DFT results

compound	space group	case	theory	remark	result	measured
AuGe₂Si₂₁O₄₈	C2	-	HSE06	-	theoretical bandgap energy 1.2 eV	-
4H-SiC	P63mc	(10-10) surface	r2SCAN	-	surface energy 3.2 J m-2	SiC (hexagonal, P63mc): mean surface energy 3 J/m²
ordered RuSn₀.₀₆₂₅Si₀.₉₃₇₅	Fm3̄m	-	r2SCAN	-	bulk modulus 271 GPa	-
lanthanum stannate pyrochlore	-	-	an optimally tuned hybrid (PBE-based, with a spin-orbit correction)	-	theoretical band gap indirectness (E_dir − E_g) from the optimally tuned hybrid 0.00 eV	-
La₂CuTe₄	P2₁	-	r2SCAN	-	density 6.56 g/cm³; decomposition energy ΔE_d (compound minus competing phases) 25 meV per atom; cohesive energy 4.34 eV/atom; density of states at the Fermi level 0.07 per eV per atom	Cu0.5LaTe2 (alloy, orthorhombic, Pbcm): density 6.84 g/cm³ (X-ray density)
ScPt5Si	P4/mmm	-	r2SCAN	-	magnetic moment 0.0 μ_B/atom	-
ordered Sc₂Se₀.₅S₂.₅	C2/m	missing sulfur atom	a hydrogen-like model (on r²SCAN's band mass)	a hydrogen-like estimate	HSE06-calculated depth of the deepest anion vacancy defect level, measured from the nearer of the VBM and CBM 0.07 eV; donor level below the CBM (HSE06) 0.02 eV	-
brownmillerite-type dicalcium aluminate	-	-	r2SCAN	-	bulk modulus 155 GPa	-
Pb₄Zr₃TeO₁₃	R3m	-	HSE06	-	theoretical bandgap energy 2.6 eV	-
ZnZrNb₂O₈	P2	-	r2SCAN	-	density 5.58 g/cm³; decomposition energy ΔE_d (compound minus competing phases) 17 meV per atom; cohesive energy 6.45 eV/atom	-
Ba₄AlSi₃ (001) surface	Pmm2	-	RPBE	-	E_ads(N) from RPBE -0.69 eV	-
Fe₄Al₃ (001) surface	I4/mmm	-	r2SCAN	on (001), next to Al, at a higher saddle than the lowest, with the bond at 1.21 Å	TS energy for N₂ bond scission calculated with the r2SCAN meta-GGA 1.166 eV	-
Ruddlesden–Popper Sr₄Ti₃O₁₀	-	vanadium dopant on a titanium site	the study of a defect (r²SCAN, against HSE06's band edges)	-	formation energy of the defect with the Fermi level at mid-gap, under growth conditions that favour it -0.59 eV	-
Hg4CdSe4S	Imm2	-	r2SCAN	-	ΔE_f -0.4 eV/atom	-
Ni₃CoO₆ (011̄8) surface	R3̄	-	r2SCAN	-	vacuum work function 6.2 eV	-
ZrIrP	Pnma	-	r2SCAN	-	ΔE_f -1.3 eV/atom	-
Y₂Co₂O₇	Fd3̄m	-	r2SCAN	-	magnetic moment 0.0 μ_B/atom	-
GaAlTeO₆ (110) surface	P4₂nm	against: GaAs	band alignment (HSE06, as a correction to r²SCAN+rVV10)	-	E_CBM − E_CBM(GaAs) at the HSE06 level -1.67 eV; HSE06 VBO for holes coming from GaAs 4.02 eV; HSE06 min(CBO, VBO) vs. GaAs -1.67 eV	-
MnCr₂O₈	P3̄	-	r²SCAN+rVV10	-	exfoliation energy 18.6 meV/Å²	-
Sb₄SeS₂	R3̄m	-	optB88-vdW	-	volume 28 Å^3/atom	-
ZnBe3Te4	I-42m	-	r²SCAN+rVV10	-	ε_static (point-charge screening) 8.8	-
Pt₇Ag	Fm3̄m	-	r2SCAN	-	bulk modulus 250 GPa	-
olivine-type lithium cobalt arsenate (010) surface	-	-	r²SCAN+rVV10	-	ionization energy (IE) calculated with a semilocal XC functional 5.24 eV; E_vac − E_CBM (semilocal DFT) 3.58 eV	-
Ti5As3	Pnma	-	r²SCAN+rVV10	-	modulus of elasticity in shear 62 GPa; tensile modulus 164 GPa	-
La₅AgTe₄	Immm	-	r²SCAN+rVV10	-	magnetic moment 0.0 μ_B/atom	-
BaSnO2	C2/c	-	r2SCAN	-	magnetic moment 0.0 μ_B/atom	-
La₃Ga₄	R3̄	-	r2SCAN	-	magnetic moment 0.0 μ_B/atom	-
hexagonal antiperovskite NaBa₃N	-	-	r²SCAN+rVV10	-	density 3.48 g/cm³; decomposition energy ΔE_d (compound minus competing phases) -24 meV per atom; cohesive energy 2.94 eV/atom; density of states at the Fermi level 0.60 per eV per atom	-
barium fluorosilicate	R3̄m	-	an estimate of Ce³⁺'s light (r²SCAN+U ΔSCF and a learned potential's force constants, scaled to measurement)	-	predicted energy of the 5d–4f luminescence of Ce³⁺ 5.22 eV	-
Th5CSb3	P63/mcm	(11-22) surface	r2SCAN	-	vacuum work function 3.1 eV	-
Sc₁₁Ga₂₀RuO₄₈	F222	-	r2SCAN	-	volume 11 Å^3/atom	-
FeGa₇Al₂₄N₃₂	Cm	-	r²SCANh	-	volume 11 Å^3/atom	-